Task: estimate the DFT-PBEsol result for Pb2Cd4Se3Te3 in Cm (at 1.5 GPa).
Answer: hole mass (harmonic mean over directions) 0.645 m_e

Task: estimate the rMS-RPBEl result for LuPb in I41/amd.
Answer: density of states within about 0.2 eV of the Fermi level 0.358 states/eV per atom and mean Fermi velocity 5.480 10⁵ m/s

Q: What does rSCAN give for SnNa₂MgS₄ in #111 (remark: doubtful: it includes the strain energy of another functional's geometry)?
A: The formation energy is -1.14 eV/atom.

Task: estimate the rMS-RPBEl result for VMnInF₆ in #149 (uniaxially strained by -2.4% along [112̄0]).
Answer: largest spin moment on one atom 4.614 μB

Task: estimate the optB86b-vdW result for Zn₂HgCdTe₄ in #8 (remark: doubtful: the gap is so narrow that the bands may be inverted).
Answer: hole mass (harmonic mean over directions) 0.076 m_e

Q: What does HSE06+D3(BJ) give for NS₂ in #102?
A: The calculated smallest direct gap is 2.320 eV.

Task: estimate the sX-LDA result for Ag₂MgGeSe₄ in #40.
Answer: calculated band gap 0.95 eV

Q: What does RPA@r2SCAN give for MgPt2Al in P4/mmm?
A: The formation energy is -0.99 eV/atom.

Q: What does PET-OMat-S (machine-learned potential) give for LaMnIn5 in P4/mmm?
A: The shear modulus (Hill average) is 26.45 GPa, the Young's modulus (Hill average) is 67.77 GPa, the elastic constant C11 is 84.18 GPa, the elastic constant C12 is 20.75 GPa, the elastic constant C13 is 43.07 GPa and the elastic constant C33 is 88.97 GPa.

Task: estimate the DFT-PBEsol result for Sn₄Fe₃ in #12 (at a pressure of 4.5 GPa).
Answer: magnetic moment 0.00 μB/atom

Q: What does TASK give for HfAg₂Se₃ in #12 (at a pressure of 3 GPa)?
A: The calculated smallest direct gap is 1.383 eV.

Q: What does DFT-PBEsol give for InZr₄Hf in #65 (remark: without LO-TO splitting)?
A: The highest zone-center phonon is 187 cm-1.

Task: estimate the BEEF-vdW result for Al₄NPAs₂ in #115.
Answer: shear modulus (Hill average) 50.15 GPa, Young's modulus (Hill average) 126.1 GPa, elastic constant C11 166.8 GPa, elastic constant C12 41.77 GPa and elastic constant C13 62.62 GPa

Task: estimate the DFT-HSE06 result for chromium ditelluride in #58 (biaxially strained by -1% in the (001) plane) (remark: not the ground state).
Answer: magnetic moment 0.00 μB/atom
Measurements on unstrained CrTe2 (P-3m1) find a saturation moment per atom of 0.5667 μB.

Q: What does DFT-r2SCAN give for TiNbCu4Al2 in P4/mmm (-1% biaxial strain in the (001) plane)?
A: The volume is 13.6 Å³/atom.

Task: estimate the DFT (LDA) result for Hg₄BeTe₅ in #82 (biaxially strained by +2.4% in the (001) plane).
Answer: calculated band gap 0.00 eV

Task: estimate the MS2 result for Ir₇Zr in #225.
Answer: calculated band gap 0.00 eV

Task: estimate the DFT-r2SCAN result for ZrAg₂Cs₂Se₄ in #5.
Answer: formation energy -1.06 eV/atom

Q: What does PET-OMat-S (machine-learned potential) give for Sn₂CuV in #123 (remark: not the ground state)?
A: The lowest optical phonon at the zone centre (negative if imaginary) is -46.93 cm⁻¹.

Task: estimate the DFT-r2SCAN result for molybdenum mononitride in #194 (biaxially strained by -0.5% in the (112̄0) plane).
Answer: volume 9.9 Å³/atom
Measurements on unstrained MoN (P63mc) find a volume of 10.01 Å³/atom (diffraction).

Q: What does rMS-RPBEl give for C₉Fe₃O₉Te₂ in #2 (at a pressure of 1.5 GPa) (remark: doubtful)?
A: The hole mass (harmonic mean over directions) is 5.319 m_e.

Task: estimate the SevenNet-l3i5 (machine-learned potential) result for Cr₂Sc₂CSi₂ in #12 (remark: doubtful: it relaxed to a cell whose proportions differ from the given one's by over 8%).
Answer: formation energy -0.61 eV/atom

Task: estimate the DFT-PBEsol result for Pd₂PtFeMn₂ in #99 (remark: not the ground state; doubtful).
Answer: magnetocrystalline anisotropy (positive for an easy axis) 0.485 meV/atom

Task: estimate the TASK result for elemental selenium in #20 (uniaxially strained by -3% along [010]).
Answer: calculated smallest direct gap 1.903 eV
In the lab, unstrained Se (P3221) shows a smallest direct gap of 1.95 eV (at an unstated temperature).